DFT-LDA gives CaCdSn (space group P-62m, No. 189) (under +2.25% shear between [11-20] and [1-100]) a density of states within about 0.2 eV of the Fermi energy of 0.130 states/eV per atom, a total energy per atom referenced to zero strain of 0.993 meV atom⁻¹ and a shear stress of 0.620 GPa. DFT-LDA predicts that ordered Hf0.5Ti0.5N (space group C2/m, No. 12) (under biaxial strain of +2.4% in the (001) plane) has a density of states within about 0.2 eV of the Fermi energy of 0.441 states/eV per atom. DFT-LDA gives Ni2Ge (space group P63/mmc, No. 194) a density of states within about 0.2 eV of the Fermi energy of 0.612 states/eV per atom. r²SCAN predicts that inverse perovskite Sc3InC (remark: doubtful) has a density of states within about 0.2 eV of the Fermi energy of 0.102 states/eV per atom. DFT-LDA predicts that NiAs-type TiAs (space group P63/mmc) (+0.8% biaxial strain in the (0001) plane) has a density of states within about 0.2 eV of the Fermi energy of 0.784 states/eV per atom, a mean carrier speed at the Fermi energy of 3.008 10⁵ m/s, a total energy per atom referenced to zero strain of 0.911 meV atom⁻¹ and an average in-plane stress (σxx + σyy)/2 (tensile > 0) of 1.251 GPa. rev-vdW-DF2 gives SnCuO2 (space group P4/nmm, No. 129) a density of states within about 0.2 eV of the Fermi energy of 0.321 states/eV per atom. GGA-PBEsol gives AlBAs2 (space group R3m, No. 160) (at the lattice parameters of AlBP2) a density of states within about 0.2 eV of the Fermi energy of 0.065 states/eV per atom. GGA-PBEsol gives Heusler Ru2FeSn (under biaxial strain of -1.2% in the (001) plane) a density of states within about 0.2 eV of the Fermi energy of 0.661 states/eV per atom, a mean carrier speed at the Fermi energy of 3.417 10⁵ m/s, a spin polarisation in the vicinity of the Fermi level of 54.29 %, a highest spin moment of any atom of 3.053 μB, a total energy per atom referenced to zero strain of 4.091 meV atom⁻¹ and an average in-plane stress (σxx + σyy)/2 (tensile > 0) of -3.585 GPa. When Ru2FeSn (Fm-3m) is measured, the ordered moment is 3.16 μB (for Fe, at 15 K, by neutron diffraction, on a powder). GGA-PBE predicts that rock-salt ScN (space group Fm-3m) has a density of states within about 0.2 eV of the Fermi energy of 0.020 states/eV per atom. PW91 predicts that AlCu (space group R-3m) (+1.2% uniaxial strain along [0001]) has a density of states within about 0.2 eV of the Fermi energy of 0.302 states/eV per atom, a mean carrier speed at the Fermi energy of 9.668 10⁵ m/s, a total energy per atom referenced to zero strain of 1.397 meV atom⁻¹ and a longitudinal stress in uniaxial tension (+) or compression (−) of 2.652 GPa. GGA-PBEsol predicts that Pd2Si (space group P-62m, No. 189) (-3% (0001) biaxial strain, out-of-plane dimension fixed) has a density of states within about 0.2 eV of the Fermi energy of 0.191 states/eV per atom. GGA-PBEsol predicts that Ta2W3N5 (space group Cm, No. 8) has a density of states within about 0.2 eV of the Fermi energy of 0.415 states/eV per atom. r²SCAN gives TaSiCSn (space group Pmm2, No. 25) (pressurized to 10 GPa) a density of states within about 0.2 eV of the Fermi energy of 0.474 states/eV per atom and a mean carrier speed at the Fermi energy of 4.343 10⁵ m/s. rSCAN predicts that AlP (space group P63/mmc) has a density of states within about 0.2 eV of the Fermi energy of 0.101 states/eV per atom and an energy difference ΔE with respect to the zincblende phase of 319.9 meV atom⁻¹. r²SCAN predicts that NbP (space group P63/mmc, No. 194) (starting from the NiAs-type structure) has a density of states within about 0.2 eV of the Fermi energy of 0.411 states/eV per atom. GGA-PBEsol gives AuCuCo2As2 (space group P-4m2, No. 115) a density of states within about 0.2 eV of the Fermi energy of 0.836 states/eV per atom. rev-vdW-DF2 predicts that CrNi3Tl2Se4 (space group P-4m2) has a density of states within about 0.2 eV of the Fermi energy of 0.947 states/eV per atom, a spin polarisation in the vicinity of the Fermi level of 35.74 % and a highest spin moment of any atom of 2.655 μB. GGA-PBEsol predicts that Co2Pd2SiGe (space group P3m1) (on the lattice of Co2Ni2SiGe) has a density of states within about 0.2 eV of the Fermi energy of 0.596 states/eV per atom. GGA-PBE predicts that W has a density of states within about 0.2 eV of the Fermi energy of 0.448 states/eV per atom, a mean carrier speed at the Fermi energy of 7.988 10⁵ m/s, an intraband plasma frequency ωp (isotropic average) of 7.412 eV and a ρ0λ averaged over transport directions of 8.586 10⁻¹⁶ Ω m². Measurements on it find a plasma energy of 6.4 eV. Measurements on W (Im-3m) find a product of resistivity and mean free path of 10.1 10⁻¹⁶ Ω m² (film, by Fuchs' model, Fuchs-Sondheimer fit of resistivity against thickness). r²SCAN gives MgPdO2 (space group R-3m, No. 166) a density of states within about 0.2 eV of the Fermi energy of 1.275 states/eV per atom and a mean carrier speed at the Fermi energy of 1.574 10⁵ m/s. DFT-LDA predicts that B2 NiMn (space group Pm-3m, No. 221) (under biaxial strain of -1% in the (001) plane) has a density of states within about 0.2 eV of the Fermi energy of 0.712 states/eV per atom, a mean carrier speed at the Fermi energy of 3.752 10⁵ m/s, a spin polarisation in the vicinity of the Fermi level of -61.61 %, a highest spin moment of any atom of 3.572 μB and an average in-plane stress (σxx + σyy)/2 (tensile > 0) of -0.606 GPa. optB88-vdW predicts that NiCu2Al (space group P2/m, No. 10) has a density of states within about 0.2 eV of the Fermi energy of 0.434 states/eV per atom and a mean carrier speed at the Fermi energy of 5.472 10⁵ m/s. GGA-PBE predicts that an isolated sheet of ReSSe (remark: doubtful) has a density of states within about 0.2 eV of the Fermi energy of 1.089 states/eV per atom and a highest spin moment of any atom of 0.483 μB. r²SCAN predicts that ordered Si0.5Ge0.5 (space group P63/mmc, No. 194) has a density of states within about 0.2 eV of the Fermi energy of 0.340 states/eV per atom. WC predicts that fluorite-type ScH2 has a density of states within about 0.2 eV of the Fermi energy of 0.235 states/eV per atom and a mean carrier speed at the Fermi energy of 5.604 10⁵ m/s. DFT-LDA gives CsPdIn (space group F-43m, No. 216) (pressurized to 1.5 GPa) a density of states within about 0.2 eV of the Fermi energy of 0.401 states/eV per atom and a mean carrier speed at the Fermi energy of 3.841 10⁵ m/s. PBE+D3(BJ) predicts that VSnS2Se2 (space group P-3m1, No. 164) (at the lattice parameters of VPtS2Se2) has a density of states within about 0.2 eV of the Fermi energy of 0.519 states/eV per atom, a spin polarisation in the vicinity of the Fermi level of 72.22 % and a highest spin moment of any atom of 1.324 μB. DFT-LDA predicts that LaCl (space group R-3m, No. 166) has a density of states within about 0.2 eV of the Fermi energy of 1.737 states/eV per atom and a mean carrier speed at the Fermi energy of 1.068 10⁵ m/s. GGA-PBEsol gives Ti2SiGe (space group Pmmm) (+2.25% shear strain between [001] and [010]) a density of states within about 0.2 eV of the Fermi energy of 0.567 states/eV per atom, a total energy per atom referenced to zero strain of -0.721 meV atom⁻¹ and a shear stress of -0.575 GPa. r²SCAN predicts that Co (space group Fm-3m) has a density of states within about 0.2 eV of the Fermi energy of 0.663 states/eV per atom, a mean carrier speed at the Fermi energy of 5.388 10⁵ m/s, a spin polarisation in the vicinity of the Fermi level of -60.96 % and a highest spin moment of any atom of 1.946 μB. As measured, Co (cubic close-packed (fcc), nanocrystalline, Fm-3m) has an ordered moment of 1.8 μB (film, 21.6 nm, for Co, 300 K, SQUID magnetometry). GGA-PBE predicts that ordered HgS0.2Te0.8 (space group I4/mmm, No. 139) has a density of states within about 0.2 eV of the Fermi energy of 0.593 states/eV per atom. GGA-PBEsol gives WNb (space group Pm-3m, No. 221) (pressurized to 4 GPa) a density of states within about 0.2 eV of the Fermi energy of 0.553 states/eV per atom and a mean carrier speed at the Fermi energy of 8.609 10⁵ m/s.